First-principles data

Calculations on VS [Cmcm] (on the lattice of VSe) with DFT (r2SCAN) yield a largest local magnetic moment (spin contribution) of 2.432 μB. Experimentally, InNi2O6Sb (R3) has an ordered moment of 1.89 μB (trigonal corundum-related Ni3TeO6 type, for Ni, 1.7 K, neutron powder diffraction). Calculations on InNi$_2$O$_6$Sb [#146] with PW91+U yield a largest local magnetic moment (spin contribution) of 1.717 μB. With PBE+U, we obtain for FeMgMo$_2$O$_8$ [#12] a largest local magnetic moment (spin contribution) of 3.750 μB. With DFT (r2SCAN), we obtain for BaFeO$_5$P [#5] a largest local magnetic moment (spin contribution) of 3.920 μB. Experiment gives CuV2O6 (P-1) an ordered moment of 0.72 μB (for Cu, assuming one of two possible magnetic structures, extrapolated to 0 K, by neutron diffraction, on a powder). With DFT-PBE, we obtain for copper metavanadate [#2] (-1.5% biaxial strain in the (010) plane) a largest local magnetic moment (spin contribution) of 0.677 μB. With DFT-PBE, we obtain for Sc4MnGa3 [I4/mcm] a largest local magnetic moment (spin contribution) of 3.230 μB. Calculations on AgCdVO4 [Pnma] with PBE+U yield a largest local magnetic moment (spin contribution) of 0.000 μB. With SCAN, we obtain for FeNiO$_2$ [#12] a largest local magnetic moment (spin contribution) of 3.493 μB. Calculations on Co$_{21}$Mn$_2$Ti$_5$ [#164] with DFT-PBE yield a largest local magnetic moment (spin contribution) of 1.810 μB. With DFT-PBE, we obtain for Li2VCrO4 [C2/m] (+1.5% uniaxial strain along [001]) a largest local magnetic moment (spin contribution) of 2.620 μB, a strain energy per atom of 1.137 meV/atom and a uniaxial stress σ (positive in tension) of 3.133 GPa. Calculations on a nanosheet of SeTeV (+1% biaxial strain in its plane) with AM05 yield a largest local magnetic moment (spin contribution) of 1.227 μB. Calculations on Cu$_{13}$MgMn$_2$Sn$_{11}$ [#5] with DFT-PBE yield a largest local magnetic moment (spin contribution) of 2.830 μB. Calculations on Na$_2$NiO$_2$ [#139] with DFT-PBEsol (remark: not the ground state) yield a largest local magnetic moment (spin contribution) of 1.234 μB. With PBE+U, we obtain for F$_5$FePtRb [#74] a largest local magnetic moment (spin contribution) of 3.780 μB. Calculations on CrKLaO$_3$ [#5] (+2.4% biaxial strain in the (001) plane) with DFT (r2SCAN) yield a largest local magnetic moment (spin contribution) of 2.675 μB. Calculations on MnRu3Sn6 [P-4c2] with DFT-PBE yield a largest local magnetic moment (spin contribution) of 2.330 μB.